Simulation summary

We ran GGA-PBE on silicon carbide (SiC) [P6₃/mmc] (ε_[112̄0] = +2%, uniaxial) and found that its average volume per atom is 9 A^3/atom. Measurements on unstrained SiC (R3m) find a volume of 10.35 Å³/atom (diffraction).
We ran GGA-PBEsol on scandium indium nitride (ScInN₂) [R3̄m] (+1.6% biaxial strain in (0001), no Poisson relaxation) and found that its mean NN distance is 2.285 Å, its shortest In–neighbor distance in the first coordination shell is 2.344 Å and its maximum distance from In to its first-shell neighbors is 2.344 Å.